Calculated properties

MACE-MPA-0+D3(BJ) (machine-learned potential) predicts that orthorhombic GaAl2B2As5 (No. 44) has a shear modulus (Hill average) of 39.19 GPa, a Young's modulus (Hill average) of 102.7 GPa, a Poisson's ratio (Hill average) of 0.311, a Vickers hardness (empirical estimate) of 5.917 GPa, a longitudinal speed of sound in a polycrystal of 5.565 km/s and a transverse speed of sound in a polycrystal of 2.915 km/s.

DFT-PBEsol gives La2Cl3Br3 (P-6) a shear modulus (Hill average) of 17.84 GPa, a Young's modulus (Hill average) of 45.60 GPa, an elastic constant C11 of 48.30 GPa, an elastic constant C12 of 18.20 GPa and an elastic constant C13 of 29.93 GPa.

Experiment gives Lu2Si2O7 (C2/m) a Young's modulus of 198 GPa (beta (type C), ceramic, 300 K, nanoindentation). CHGNet 0.3.0 (machine-learned potential) predicts that Lu2Si2O7 (C2/m) has a shear modulus (Hill average) of 57.52 GPa, a Young's modulus (Hill average) of 152.4 GPa, a Poisson's ratio (Hill average) of 0.325, a longitudinal speed of sound in a polycrystal of 6.005 km/s, a transverse speed of sound in a polycrystal of 3.056 km/s and an elastic Debye temperature of 437.0 K.

revPBE predicts that GaInSb2 (P3m1) has a shear modulus (Hill average) of 21.76 GPa, a Young's modulus (Hill average) of 54.52 GPa, an elastic constant C11 of 67.20 GPa, an elastic constant C12 of 24.00 GPa, an elastic constant C13 of 16.88 GPa and an elastic constant C33 of 81.59 GPa.

DFT-PBE gives cubic Y4PSe3 (No. 221) (at the lattice parameters of Y4PS3) a shear modulus (Hill average) of 54.80 GPa, a Young's modulus (Hill average) of 142.7 GPa, an elastic constant C11 of 293.8 GPa, an elastic constant C12 of 33.44 GPa and an elastic constant C44 of 27.95 GPa.

PET-MAD-S 1.6 (machine-learned potential) predicts that monoclinic ordered Hf0.25Zr0.75Si0.5Ge0.5 (No. 6) has a shear modulus (Hill average) of 77.18 GPa, a Young's modulus (Hill average) of 192.1 GPa, a Poisson's ratio (Hill average) of 0.244, a longitudinal speed of sound in a polycrystal of 5.508 km/s, a transverse speed of sound in a polycrystal of 3.204 km/s and an elastic Debye temperature of 403.5 K.

SevenNet-l3i5 (machine-learned potential) gives PdNiGe (P63/mmc) a shear modulus (Hill average) of 36.27 GPa, a Young's modulus (Hill average) of 101.1 GPa, an elastic constant C11 of 248.3 GPa, an elastic constant C12 of 169.7 GPa, an elastic constant C13 of 119.3 GPa and an elastic constant C33 of 168.8 GPa.

DFT-PBEsol gives orthorhombic GaAlPBi (No. 25) a shear modulus (Hill average) of 29.52 GPa, a Young's modulus (Hill average) of 75.76 GPa, a Poisson's ratio (Hill average) of 0.283, a longitudinal speed of sound in a polycrystal of 4.217 km/s, a transverse speed of sound in a polycrystal of 2.320 km/s and an elastic Debye temperature of 261.6 K.

MACE-MPA-0 (machine-learned potential) predicts that CdMn2SnO6 (R3) has a shear modulus (Hill average) of 46.90 GPa, a Young's modulus (Hill average) of 128.1 GPa, an elastic constant C11 of 238.7 GPa, an elastic constant C12 of 154.1 GPa, an elastic constant C13 of 104.7 GPa and an elastic constant C33 of 228.1 GPa.

SevenNet-0 (machine-learned potential) predicts that orthorhombic BAl5As6 (No. 25) has a shear modulus (Hill average) of 33.80 GPa, a Young's modulus (Hill average) of 87.47 GPa, a Poisson's ratio (Hill average) of 0.294, a Vickers hardness (empirical estimate) of 5.104 GPa, a longitudinal speed of sound in a polycrystal of 5.533 km/s and a transverse speed of sound in a polycrystal of 2.990 km/s.

PET-OMat-S (machine-learned potential) predicts that orthorhombic Fe6CoPt (No. 38) has a shear modulus (Hill average) of 76.06 GPa, a Young's modulus (Hill average) of 198.3 GPa, a Poisson's ratio (Hill average) of 0.303, a longitudinal speed of sound in a polycrystal of 5.217 km/s, a transverse speed of sound in a polycrystal of 2.772 km/s and an elastic Debye temperature of 398.9 K.

PET-OMat-S (machine-learned potential) predicts that Ge3C (P63mc) has a shear modulus (Hill average) of 46.83 GPa, a Young's modulus (Hill average) of 117.8 GPa, an elastic constant C11 of 127.8 GPa, an elastic constant C12 of 46.00 GPa, an elastic constant C13 of 52.54 GPa and an elastic constant C33 of 185.9 GPa.